Calculated properties

Compound, Space group, System, Theory, Result, lab value
orthorhombic OP2Si2, #36, -, PBE0@PBE, calculated bandgap energy 2.68 eV, -
zinc-blende GaP, F-43m, -1.2% biaxial strain in the (001) plane, DFT-LDA, conduction-band effective mass 0.31 m0, "unstrained GaP (zincblende, F-43m): electron mass 0.35 m_e (X minimum)"
CaCu5-type YCu5, P6/mmm, -, DFT (PBEsol), cell volume per atom 14.3 A^3/atom, volume 14.76 Å³/atom (diffraction)
HfGeS, P4/nmm, -, DFT (PBEsol), lattice parameter a 3.589 Å; c lattice constant 7.856 Å; theoretical density 9.296 g/cm3; mean nearest-neighbour (NN) spacing 2.624 Å; average distance d_avg from Ge to the 8 nearest atoms 2.675 Å, "a = 3.61, c = 7.94 Å, density 9.09 g/cm³ (tetragonal, X-ray density)"
hexagonal lutecium, #194, -, PET-OMAD-S (machine-learned potential), C44 22.01 GPa; ν_H 0.260; longitudinal sound velocity v_l (polycrystalline) 2.792 km/s; transverse elastic wave velocity in the polycrystal 1.590 km/s; elastic-constant Debye temperature T_D 175.3 K, "C44 26.79 GPa (hcp, single crystal, 300 K, adiabatic), Poisson's ratio 0.261 (hcp), longitudinal speed of sound 2.765 km/s (293 K), transverse speed of sound 1.574 km/s (293 K), Debye temperature 183 K (calorimetric, limit T to 0 K)"
trigonal B2NP, #156, (0001) plane strained biaxially by -0.75%, GFN1-xTB (tight binding), conduction-band effective mass 0.83 m0, -
CsCl-type CaPd, #221, -, DFT (PBEsol), elastic-constant Debye temperature T_D 230.0 K, -
CaAl2Si2-type As2BaMg2, #164, -, PET-OMAD-S (machine-learned potential), Hill-averaged shear modulus G_H 32.47 GPa; Young's modulus (Voigt–Reuss–Hill average) 79.12 GPa; C11 88.15 GPa; C12 28.97 GPa; C13 25.15 GPa; C33 86.59 GPa, -